PET-OMAD-S (machine-learned potential) gives PbSiGe2 [Pmm2] a V/N of 26 Å^3/atom.
rev-vdW-DF2 gives SiC [P3m1] (at 2 GPa) a near-Fermi-level density of states (DOS, window half-width ≈ 0.2 eV) of 0.186 states/eV per atom.
PBE predicts that orthorhombic Ta8C3N5 [Pmmm] (Pmmm order with 58% unlike pairs) has a formation energy from the elements of -0.8 eV atom⁻¹.
PET-MAD-S 1.6 (machine-learned potential) gives TaNbCN [P3m1] a formation energy from the elements of -0.5 eV atom⁻¹.
PBE gives monoclinic AlIn2Cu3O6 [C2/m] (+1% biaxial strain in the (001) plane) (remark: doubtful) a reciprocal of the direction-averaged inverse hole effective mass of 2.744 mₑ.
HSE06 predicts that tetragonal NbFeBa2O6 [P4/mmm] (P4/mmm order with 33% unlike pairs) (remark: not the ground state) has a highest spin magnetic moment among all atomic sites of 4.214 μ_B.
PBE gives HfSi2O6 [C222] a V/N of 17 Å^3/atom.
PBEsol predicts that A15 Mo3Ge (on the lattice of Mo3Si) has a near-Fermi-level density of states (DOS, window half-width ≈ 0.2 eV) of 0.513 states/eV per atom.
In the lab, Ti0.5Zr0.5O2 (alloy, Pbcn) shows a band gap of 3.65 eV (diffuse reflectance at room temperature). GW (G₀W₀@LDA) gives tetragonal ordered Ti0.5Zr0.5O2 [P-4m2] a theoretical energy gap of 3.9 eV.
In experiments on unstrained FeCO3 (calcite type, R-3c), the ordered moment is 5 μB (for Fe, neutron diffraction). LAK gives siderite (FeCO3) (+1.6% biaxial strain in the (0001) plane) a near-Fermi-level density of states (DOS, window half-width ≈ 0.2 eV) of 0.780 states/eV per atom, a spin polarisation near the Fermi level of -100 % and a highest spin magnetic moment among all atomic sites of 3.694 μ_B.
LDA gives GaIn3O6 [Cm] (+1.6% biaxial strain in the (001) plane) (remark: doubtful) a reciprocal of the direction-averaged inverse hole effective mass of 1.536 mₑ.
HSEsol gives orthorhombic Li3SbO4 [Pmn21] (on the lattice of Li3AsO4) a theoretical lowest direct band-gap energy E_dir of 4.515 eV.
SevenNet-l3i5 (machine-learned potential) gives orthorhombic Al2In2PSb3 [Pmm2] a V/N of 30 Å^3/atom.
PBEsol gives a sheet of WMoSe4 (+2.25% uniaxial strain along a shortest lattice vector, other dimensions held) an average nearest-neighbor distance of 2.516 Å, a thickness between the outermost atoms of 3.308 Å, a smallest first-neighbour distance of tungsten of 2.514 Å and a maximum first-shell W–neighbour separation r_max of 2.532 Å.
r2SCAN predicts that trigonal Al2ScInN4 [P3m1] (remark: doubtful: it includes the strain energy of another functional's geometry) has a formation energy from the elements of -1.2 eV atom⁻¹.
PET-OMAD-S (machine-learned potential) predicts that rhombohedral Ti2SrBaO6 [R3m] (+1% biaxial strain in the (0001) plane) has a V/N of 12 Å^3/atom.